PbZn7S7Se (P3m1) by r²SCAN => density 4.725 g/cm³, mean distance to the nearest neighbour 2.375 Å, lattice constant a 3.846 Å, lattice constant c 26.56 Å, mean distance from the Pb site to its 4 nearest neighbours 2.877 Å
Sc₆CoNi intermetallic (Pmmm), [010] axis strained uniaxially by -2.4% by GGA-PBEsol => volume 19.3 Å³/atom
Nb₈CuNi₃Ag₁₂ intermetallic (R-3m) by PET-OMat-S (machine-learned potential) => elastic constant C44 43.61 GPa, Poisson's ratio (Hill average) 0.349, longitudinal speed of sound in a polycrystal 4.366 km/s, transverse speed of sound in a polycrystal 2.101 km/s, elastic Debye temperature 273.6 K
pyrite-type plumbic oxide by DFT-LDA => formation energy -1.06 eV/atom [experimental value: PbO2 (P42/mnm): formation enthalpy -276.65 kJ/mol (298 K)]
actinium ruthenium cobalt oxide AcRuCoO₆ (P312) by vdW-DF2 => magnetic moment 0.22 μB/atom
AgCu intermetallic (P2₁/m), [001] axis strained uniaxially by -0.75% by TM => density of states within about 0.2 eV of the Fermi level 0.319 states/eV per atom
tantalum manganese selenide TaMnSe₅ (P2₁/m), [010] axis strained uniaxially by +0.75% by HSE12s (remark: not the ground state) => calculated band gap 0.00 eV
uranium copper phosphide U₂Cu₄P₅ (I4/mmm) by GGA-PBEsol => density of states within about 0.4 eV of the Fermi level 0.939 states/eV per atom, spin polarisation near the Fermi level 51.39 %, largest spin moment on one atom 1.216 μB
Cr₃Fe₅ intermetallic (Cmmm), +2% equibiaxial strain in (001) by r²SCAN (remark: doubtful) => calculated band gap 0.00 eV
Ba2NiAg3Si2 (P3m1), at 2 GPa by r²SCAN => density of states within about 0.2 eV of the Fermi level 0.414 states/eV per atom
CsPo (P63/mmc) by PET-MAD-S 1.6 (machine-learned potential) => volume 56.0 Å³/atom
ordered Cd₀.₆Zn₀.₄Se₀.₆Te₀.₄ (R3m), at 4 GPa by HSE => density of states within about 0.2 eV of the Fermi level 0.125 states/eV per atom
C4N5S3 (P-1), at 6 GPa by DFT-LDA => volume 10.5 Å³/atom [experimental value: C4N5S3 (P-1) at ambient pressure: volume 14.26 Å³/atom (293 K, diffraction)]
niobium vanadium oxide NbV₃O₁₀ (P1), at 6 GPa by DD-PBE0 => calculated band gap 2.63 eV
HfRuCl6 (P-31m) by rev-vdW-DF2 => elastic constant C33 79.24 GPa, elastic constant C44 4.73 GPa, Poisson's ratio (Hill average) 0.261
Pb₂CGe (R3m) by GGA-PBEsol => density of states within about 0.2 eV of the Fermi level 0.262 states/eV per atom, mean Fermi velocity 5.623 10⁵ m/s
XeF4 (I4/m) by rVV10 (remark: without LO-TO splitting) => highest zone-center phonon 490 cm-1
Bi2PS (R-3m) by DFT-LDA (remark: doubtful) => density of states within about 0.2 eV of the Fermi level 0.458 states/eV per atom
Ni₂CuGa intermetallic (P4/mmm) by DFT-LDA => volume 10.9 Å³/atom
NpCuNO (P4/nmm) by DFT-LDA => volume 11.1 Å³/atom
Nb2VNi (Ama2), +0.8% uniaxial strain along [010] by r²SCAN => longest distance from V to its first shell of neighbours 3.060 Å, mean transverse strain -0.256 %
silicon tetrahydride (SiH₄) (C2/c), at 8 GPa by rev-vdW-DF2 => onset of strong absorption (10 per μm) 5.705 eV, reflectance at 589 nm 12.45 %, refractive index at 589 nm 2.091, extinction coefficient at 589 nm 0.000, refractive index at 193 nm 3.484, extinction coefficient at 193 nm 1.163
Nb₅Mo₃ intermetallic (P4/mmm), at 20 GPa by OFR2 => calculated band gap 0.00 eV
Li₈Ga intermetallic (I4/mmm) by PET-OMat-S (machine-learned potential) (remark: doubtful: it relaxed to a cell whose proportions differ from the given one's by over 8%; without LO-TO splitting) => highest zone-center phonon 352 cm-1
strontium hafnium lead oxide SrHfPb₂O₆ (F-43m) by HSE06+BSE => refractive index at 589 nm with excitons 2.388
GeIF₃ (Cmc2₁), at 3 GPa by DFT-LDA => volume 17.3 Å³/atom
ZrPdAuIn intermetallic (F-43m), -2% equibiaxial strain in (111) by r²SCAN => lattice constant a 6.634 Å, density 11.60 g/cm³, mean distance to the nearest neighbour 2.843 Å, shortest distance from Zr to its first shell of neighbours 2.845 Å, longest distance from Zr to its first shell of neighbours 2.953 Å, strain normal to the (111) plane 1.970 %
cubic BaNbO₃ by PBEsol+DMFT => calculated band gap 0.00 eV
TaFe₆Ga intermetallic (P4/mmm), [001] axis strained uniaxially by +3% by GGA-PBEsol => volume 12.1 Å³/atom
YPd₅Al₂ intermetallic (I4/mmm), at 5 GPa by PET-OMat-S (machine-learned potential) => volume 15.5 Å³/atom
silver gallium disulfide (AgGaS₂) (P3m1) by HISS => calculated smallest direct gap 2.488 eV, hole mass (harmonic mean over directions) 0.518 m_e [experimental value: AgGaS2 (chalcopyrite, I-42d): band gap 2.76 eV]
CeCu2Sn2 (I4/mmm) by GGA-PBEsol => formation energy -0.34 eV/atom